Calculated properties

The (0001) surface of AuCu3O2 (R-3m) (11.6 Å film) was studied in WC (remark: doubtful: the gap is so narrow that the bands may be crossed or inverted), where its calculated smallest direct gap equals 0.112 eV.
ScGe2SbSe5 (#156) was studied in HSEsol, where its calculated smallest direct gap equals 0.897 eV.
Within HSE06@PBE, a (100)-oriented β-AlGaO3 surface (5.8 Å film) is found to have a calculated smallest direct gap of 4.904 eV. Experimentally, AlGaO3 (alloy, R-3c) has a band gap of 6.45 eV (film, XPS energy-loss onset).
Within r²SCAN, a (110)-oriented beta-V2Zn2O7 surface (#12) (5.0 Å film) is found to have a calculated smallest direct gap of 2.853 eV.
Within HSE06+D3(BJ), the (11-20) surface of AgBiAsI (R3m) (8.3 Å film) (remark: doubtful: the cells may differ in a second way, such as a distortion that only some of them made, so their differences needn't come from the stated change) is found to have a calculated smallest direct gap of 1.067 eV.
Within HSE, ilmenite NaSbO3 (R-3) is found to have a calculated smallest direct gap of 4.824 eV. When it is measured, the band gap is 3.6 eV (ilmenite).
Within GGA-PBE, a (110)-oriented γ-CuBr surface (10.1 Å film) is found to have a calculated smallest direct gap of 1.024 eV. When bulk CuBr (γ, cubic, F-43m) is measured, the band gap is 3.08 eV (direct, at low temperature).
TiHf2S6 (#12) was studied in vdW-DF-cx, where its calculated smallest direct gap equals 0.488 eV.
Within HSE06@PBE, a two-dimensional crystal of Sb2SeTe2 (#160) (1 layer) is found to have a calculated smallest direct gap of 1.279 eV. In the lab, bulk Sb2SeTe2 (alloy, R-3m) shows a band gap of 0.24 eV (300 K, infrared transmission).
Within r²SCAN, a (110)-oriented NbLuO4 surface (#141) (7.6 Å film) is found to have a calculated smallest direct gap of 4.095 eV.
The (110) surface of half-Heusler ScPdSb (F-43m) (11.1 Å film) was studied in r²SCAN (remark: doubtful: the gap is so narrow that the bands may be crossed or inverted), where its calculated smallest direct gap equals 0.051 eV.
A two-dimensional crystal of Li2TeO3 (#15) (2 layers) was studied in PBE+D3, where its calculated smallest direct gap equals 3.617 eV.
Within r2SCAN+rVV10, Sn2TeS2Se (#8) (remark: doubtful: the gap is so narrow that the bands may be crossed or inverted) is found to have a calculated smallest direct gap of 0.374 eV.
The (001) surface of In2WO6 (P42/mnm) (14.5 Å film) was studied in GGA-PBE, where its calculated smallest direct gap equals 1.272 eV.
Within HSE06@PBE, a sheet of SnGeSb4Te8 (P2/m) (1 layer) is found to have a calculated smallest direct gap of 1.017 eV.
A two-dimensional crystal of Mo2WS6 (#8) (4 layers) was studied in r2SCAN+D3(BJ), where its calculated smallest direct gap equals 0.971 eV.